Crystal, Space group, System, Functional, Remark, Result, experimental value
Zr2NiGe2, C2/m, -, anisotropic Eliashberg theory in r²SCAN, -, "anisotropic Eliashberg Tc with the r2SCAN functional (incl. SOC correction, if any) 1.3 K", -
tetragonal Ru₂NbGd, "P4/mmm, tetragonal", -, r2SCAN, -, shear modulus of elasticity 61 GPa; elastic modulus 164 GPa, -
rhombohedral Al₂Co₁₅Pr₂, "R3̄m, rhombohedral", -, r2SCAN, -, E_form -0.07 eV atom⁻¹, -
hexagonal InHf₂N, "P6₃/mmc, hexagonal", "temperature: 300, mass of: N, mass: 56.0", "Boltzmann equation in r²SCAN, with N's mass set to 56", "without scattering by electrons; metallic, and in good metals electrons carry most of the heat; the lattice part leaves out scattering by electrons, so may be too high", r2SCAN lattice thermal conductivity κ_lat in the b direction at room temperature from the Boltzmann transport equation with one element's mass altered 16.30 W/(m·K); r²SCAN Boltzmann transport lattice thermal conductivity κ_lat along c at room temperature with an artificial mass for one element 8.71 W/(m·K), -
orthorhombic ZnLa₃O, "Cmcm, orthorhombic", -, r2SCAN, -, volume 25.2 Å^3/atom, -
BaCu2Se2, Pnma, -, HSE06, -, computed smallest direct gap 1.73 eV, band gap 1.63 eV (diffuse reflectance)
monoclinic SbAs₃Te₆, "Cm, monoclinic", -, r²SCAN+D4, -, bulk modulus K 23 GPa, -
Au3SnAs7, P21/m, -, Boltzmann equation in the hybrid HSE06, "without scattering by electrons; metallic, and in good metals electrons carry most of the heat; the lattice part leaves out scattering by electrons, so may be too high", ratio of the largest to the smallest principal lattice thermal conductivity at room temperature calculated with the HSE06 hybrid functional 1.23; smallest eigenvalue of the HSE06 κl tensor at room temperature 1.37 W/(m·K); mean phonon thermal conductivity at room temperature from Boltzmann transport with the HSE06 hybrid functional 1.56 W/(m·K), -
cubic ordered In₀.₁₂₅Al₀.₈₇₅As, "F4̄3m, cubic", -, r²SCAN's bands fitted to HSE06's (with spin-orbit coupling), -, input bandgap (HSE06+SOC) 1.96 eV, -
tetragonal In₂LiPS₂, "I4̄m2, tetragonal", -, r²SCAN+rVV10, -, bulk modulus K 50 GPa, -
Cs2HgInBr6, Fm-3m, -, G0W0 from r²SCAN, -, G0W0/r2SCAN relative band narrowing at EF -7 %; G0W0 occupied bandwidth (r2SCAN starting point) 7.98 eV; G0W0 quasiparticle weight at the Fermi level (r2SCAN starting point) 0.656, -
ZrTiN2, P4/mmm, -, r2SCAN, -, net magnetization 0.00 μ_B/atom, -
rhombohedral GdLiS₂, "R3̄m, rhombohedral", -, r2SCAN, -, bulk modulus K 49 GPa, -
TiSiO4, I41/amd, -, HSE06, -, volume 9.6 Å^3/atom, -
tetragonal MnMgSi, "P4/nmm, tetragonal", -, r2SCAN, -, net magnetization 0.00 μ_B/atom, -
tetragonal Cu₃GeSe₄, "I4̄2m, tetragonal", -, r2SCAN, -, density 5.70 g cm⁻³; energy relative to competing phases -15 meV/atom; E_coh per atom 3.52 eV atom⁻¹; DOS(EF) 0.52 per eV per atom, -
titanium tin carbide MAX phase, -, -, r2SCAN, -, "proportion of the positive part of the thermal expansion coefficient α at room temperature cancelled by phonons with Grüneisen parameter γ < 0, from the r2SCAN functional 0.00 %; direction-averaged CLTE at room temperature (full QHA with r2SCAN) 8.5 ppm/°C", "linear thermal expansion coefficient 10 10⁻⁶/K (211 MAX phase, polycrystal, dilatometry)"
FeVMoO7, P-1, -, r²SCAN+U, -, frequency of the softest optical mode at the Brillouin-zone center 53 cm-1, -
triclinic Mo₄Y₂O₁₅, "P1̄, triclinic", no spin, r²SCAN+U, -, E_form -2.49 eV atom⁻¹, -
trigonal ZrHf₂C₃, "P3̄m1, trigonal", -, "r²SCAN, quasi-harmonic to first order", -, mean linear thermal expansion coefficient at room temperature from r2SCAN 5.7 ppm/°C; linear thermal expansivity α averaged from 300 K to 1000 K using the r2SCAN meta-GGA 6.8 ppm/°C; mode-averaged Grüneisen parameter at room temperature calculated with the r²SCAN functional 1.64; r2SCAN thermal pressure coefficient at room temperature 4.04 MPa/K, -
tetragonal PbTe₂, "I4/mcm, tetragonal", (111) facet, r²SCAN+rVV10, -, E_vac − EF 4.92 eV, -
Mg6HgMnO8, P4/mmm, -, r²SCAN+U, -, density 5.25 g cm⁻³; energy relative to competing phases 233 meV/atom, -
beta-beryllium monoxide, -, -, r2SCAN, -, net magnetization 0.00 μ_B/atom, -
hexagonal Be₂CuCa₂P₃, "P6₃/mmc, hexagonal", -, r²SCANh, -, volume 17.1 Å^3/atom, -
AgCd2AlS4, I-4, -, "strained cells' levels (r²SCAN, without spin-orbit coupling)", -, deformation potential constant E1 for electrons 4.5 eV, -
orthorhombic Ni₂Eu₂SiC, "Immm, orthorhombic", -, r2SCAN, -, density 7.10 g cm⁻³; energy relative to competing phases 28 meV/atom; E_coh per atom 4.75 eV atom⁻¹; DOS(EF) 0.71 per eV per atom, -
orthorhombic Al₂Ga₂Sb₂O₉, "Pbam, orthorhombic", -, r²SCAN+U, -, r2SCAN+U phonon thermal conductivity in the a direction at room temperature from Boltzmann transport theory 3.68 W/(m·K); r2SCAN+U phonon thermal conductivity in the b direction at room temperature from the Boltzmann transport equation 4.68 W/(m·K); r²SCAN+U Boltzmann transport lattice thermal conductivity κ_lat along [001] at room temperature 6.54 W/(m·K); maximum directional κL at room temperature from the r2SCAN+U phonon Boltzmann transport equation 6.54 W/(m·K); r2SCAN+U BTE phonon MFP at 50% thermal conductivity accumulation at room temperature 44.8 nm; directionally averaged isotopically pure lattice thermal conductivity κ_lat at room temperature from the Boltzmann transport equation with r²SCAN+U 5.02 W/(m·K), -
monoclinic KSbB₂O₆, "Cc, monoclinic", "gap: HSE06, wavelength: 589, thickness: 500", r²SCAN with independent particles and HSE06's gap, -, polarization-dependent absorption edge shift 0.40 eV; absorption coefficient at 589 nm 0.00 per μm; maximum theoretical power conversion efficiency (PCE) of a solar absorber layer 500 nm thick 0.0 %; independent-particle electronic dielectric constant 2.77; Abbe number Vd 55.8, -
mullite-type Ga₄Bi₂O₉, -, -, "r²SCANh, of the electrons alone, at long wavelengths", -, optical birefringence 0.057; refractive index n 2.022, "refractive index 2.089 (at 580 nm, least principal value, prism method)"
hexagonal Ga₃Pd₂La, "P6/mmm, hexagonal", -, r²SCAN with the coupling to phonons, -, "Sommerfeld coefficient γ (r2SCAN, SOC-corrected where applicable) 8.10 mJ/(mol K²)", -
Li3Nb3TeO12, P1, -, DD-r²SCANH with spin-orbit coupling, -, DD-r²SCANH Eg(min. direct) − Eg(fundamental) 0.03 eV, -
triclinic nickel(II) metavanadate, -, -, "harmonic phonons in HSE06 (as a correction to r²SCAN's, with PBEsol+U's Born charges)", -, HSE06 mean phonon frequency ⟨ω⟩ 418 cm-1; ZPE (HSE06) 77.7 meV/atom; minimum phonon frequency over cell-doubling q-points from HSE06 (negative values denote imaginary frequencies) 56 cm-1; highest HSE06 phonon frequency 1086 cm-1; rms vibrational amplitude of oxygen along a single axis at 0 K with the HSE06 hybrid functional 0.0571 Å; O mean force constant ⟨F⟩ from HSE06 267 N/m, -